Simulation summary

| Crystal | Space group | Case | lab value | Theory | Remark | Result |
|---|---|---|---|---|---|---|
| Cd2SSe | R-3m | (11-20) surface, 4.0 Å film | - | PBE | - | mean distance to the nearest neighbour 2.531 Å; distance between the film's outermost nuclei 2.521 Å; shortest distance between two atoms 2.504 Å |
| Sn3Ba | P6_3/mmc, No. 194 | - | volume 30.93 Å³/atom (120 K, diffraction) | PBE+D3(BJ) | - | volume 32 Å³/atom |
| ilmenite-type sodium niobate | R-3, No. 148 | - | NaNbO3 (orthorhombic perovskite, Pbcm): band gap 3.45 eV | HSE06@PBE | - | theoretical band gap 6.1 eV |
| MoSSe | P-3m1, No. 164 | 2D sheet, 2 layers | MoSSe (Janus 1H monolayer, P3m1): optical gap 1.75 eV (monolayer, 77 K, photoluminescence) | HSE06@PBE | - | theoretical band gap 1.4 eV |
| W2CaBaO8 | I-4, No. 82 | - | - | PBEsol | - | theoretical band gap 4.2 eV |
| HfZrO4 (HZO) | Cmmm, No. 65 | (100) slab, 10.3 Å film | - | PBE | - | ionization potential 6.9 eV |
| 2H-tantalum disulfide | - | - | a = 3.316 Å (2H (C27)), density 6.86 g/cm³ (hexagonal) | PBE+D3(BJ) | - | lattice constant a 3.301 Å; lattice constant c 12.03 Å; density 7.170 g/cm³; mean distance to the nearest neighbour 2.467 Å; mean spacing of the layers 6.016 Å |
| Ga3SbAs2(11-20) slab | P3m1, No. 156 | 8.4 Å film | - | PBE+D3(BJ) | - | ionization potential 4.7 eV |
| BiSi2NbO8(100) slab | I-4m2, No. 119 | 10.2 Å film | - | PBE | - | ionization potential 6.6 eV |
| LuY2LaO6 | P3m1, No. 156 | lutetium-site magnesium, 1 in 4 | - | LDA | - | net spin moment of the cell 0.972 μB; largest spin moment on one atom 0.129 μB |
| AlB2N3 | Cm, No. 8 | neutral vacant nitrogen site (next to 1 B), 30-atom cell, from the pure elements | - | LDA | doubtful: it includes the strain energy of another functional's geometry | formation energy 5.2 eV |
| Ta2O5 (tantalum pentoxide) | Cmmm, No. 65 | - | Ta2O5 (Amm2): band gap 4.0 eV (powder, diffuse reflectance) | PBE0@PBE | - | theoretical smallest direct gap 5.240 eV |
| SnFe3 | - | (0001) surface slab, about 8 Å thick, with Si for the outermost Sn | - | PBE | - | magnetic moment 1.8 μB/atom |
| Li5Na | P-3m1, No. 164 | - | - | PBEsol | - | volume 23 Å³/atom |
| AlInGa2Sb4 | Cm | - | - | r2SCAN | doubtful: the gap is so narrow that the bands may be inverted | electron effective mass 0.05 m_e |
| Zn2SSe(010) slab | Cm, No. 8 | 9.7 Å film | - | LDA | - | electron affinity 3.5 eV |
| Mg3SSeTe(100) slab | Imm2, No. 44 | 6.4 Å film | - | PBE+D3(BJ) | doubtful: it includes the strain energy of another functional's geometry | surface energy 0.7 J/m2 |
| Sn3ZrS8 | R-3m, No. 166 | neutral vacant tin site, 24-atom cell | - | PBE | - | mean outward shift of the defect site's first shell of neighbours -0.170 Å; largest shift of a host atom 0.829 Å |
| InSc3N4 | R-3m, No. 166 | neutral vacant nitrogen site (next to 3 In and 3 Sc), 32-atom cell, from the pure elements | - | PBEsol | - | formation energy 2.1 eV |
| AlB2-type niobium diboride(11-20) slab | - | 10.8 Å film | - | WC | doubtful: it includes the strain energy of another functional's geometry | surface energy 3.0 J/m2 |
| K2SbNbO6 | Pmm2, No. 25 | neutral vacant antimony site, 40-atom cell | - | HSE06 | doubtful | theoretical widest gap near the Fermi level 1.475 eV; net spin moment of the cell 5 μB |
| GeSb2Te4 (GST124) | R-3m, No. 166 | - | - | PET-OMat-S (machine-learned potential) | - | volume 30 Å³/atom |
| Al2SrSi2 | - | (11-20) surface slab, about 8 Å thick (on the ordered crystal's own axes), with Y for the outermost Sr | - | AM05 | doubtful | density of states within about 0.2 eV of the Fermi level 0.460 states/eV per atom |
| rhombohedral antimony(10-11) slab | R-3m, No. 166 | 14.4 Å film | - | PBE | - | density of states within about 0.2 eV of the Fermi level 0.174 states/eV per atom |
| SnZrTe4 | - | 2D sheet | - | r2SCAN | - | density of states within about 0.4 eV of the Fermi level 0.325 states/eV per atom |
| SnCdPt2 | P-6m2, No. 187 | - | - | PET-OMAD-S (machine-learned potential) | - | bulk modulus 125 GPa |
| CoNiSi4 | P4/mmm | - | - | revTPSS | - | density of states within about 0.4 eV of the Fermi level 0.197 states/eV per atom |
| Si3C2Ge(100) slab | I-4m2, No. 119 | 8.2 Å film | - | PET-OMat-S (machine-learned potential) | - | surface energy 1.2 J/m2 |
| BiSb3Te6 | Pm | sheet, 1 layer | - | LAK | - | electron affinity 4.0 eV |
| Bi2S3 (bismuth sulfide) | R-3m, No. 166 | 2D sheet, 1 layer | - | r2SCAN+D3(BJ) | - | ionization potential 6.6 eV |
| Ge2SiN4 | Cc, No. 9 | neutral vacant nitrogen site (site 4 of 4), 28-atom cell, from the pure elements | - | SevenNet-l3i5 (machine-learned potential) | - | formation energy 1.5 eV |
| V2ScCs3O8 | P-3m1, No. 164 | - | - | CHGNet 0.3.0 (machine-learned potential) | - | shear modulus (Hill average) 16.22 GPa; Young's modulus (Hill average) 42.75 GPa; elastic constant C11 92.49 GPa; elastic constant C12 40.48 GPa; elastic constant C13 22.61 GPa; elastic constant C33 38.49 GPa |